Calculated properties

* MnPd2In (Fm-3m), at 5 GPa: TPSS density of states within about 0.2 eV of the Fermi level 0.461 states/eV per atom, mean Fermi velocity 7.183 10⁵ m/s, spin polarisation near the Fermi level -21.99 %, largest spin moment on one atom 3.869 μB; vs experiment: MnPd2In (Fm-3m) at ambient pressure: ordered moment = 4.3 μB (powder, for Mn, neutron diffraction)
* tetragonal Ga3CuAs2Te2 (P-4m2), -0.5% biaxial strain in the (110) plane: r²SCAN volume 25 Å³/atom
* rhombohedral Ru3Ni2 (R-3m), on the lattice of Ni2Cu3: r²SCAN (remark: without LO-TO splitting) highest zone-center phonon frequency 329 cm-1
* orthorhombic Al3Cu2Ni (Cmmm): MACE-MPA-0 (machine-learned potential) volume 13 Å³/atom
* tetragonal Al2RuNi (I-4m2): HSEsol lowest optical phonon at the zone centre (negative if imaginary) 117.1 cm⁻¹
* Ca2AlGaO5 (Cm): SevenNet-l3i5 (machine-learned potential) volume 12 Å³/atom
* monoclinic AlCdCuS3 (Cm), -1% biaxial strain in the (001) plane: MACE-MPA-0 (machine-learned potential) energy relative to the unstrained cell 1.097 meV/atom, mean in-plane stress, positive in tension -0.835 GPa
* monoclinic GaNa4Cl5 (C2/m): GGA-PBEsol hole mass (harmonic mean over directions) 2.104 m_e, shear modulus (Hill average) 13.12 GPa, Young's modulus (Hill average) 33.64 GPa, highest zone-centre vibration of the computed cell 199.1 cm⁻¹, Poisson's ratio (Hill average) 0.282, longitudinal speed of sound in a polycrystal 4.193 km/s
* cubic NbGaO4 (F-43m), +0.75% uniaxial strain along [110]: r²SCAN energy relative to the unstrained cell 0.236 meV/atom, uniaxial stress, positive in tension 0.405 GPa
* hexagonal KBrCl2 (P63/mmc): r²SCAN (remark: without LO-TO splitting) highest zone-center phonon frequency 301 cm-1
* tetragonal V2Te (P4/nmm), on the lattice of Ta2Te: PBEsol+DMFT largest lasting moment of a d shell in the paramagnet 0.542 μB, largest instantaneous moment of a d shell 1.997 μB, mass enhancement of the quasiparticles 1.444
* trigonal InCu2LaO4 (P-3m1): rev-vdW-DF2 computed band gap 0.3 eV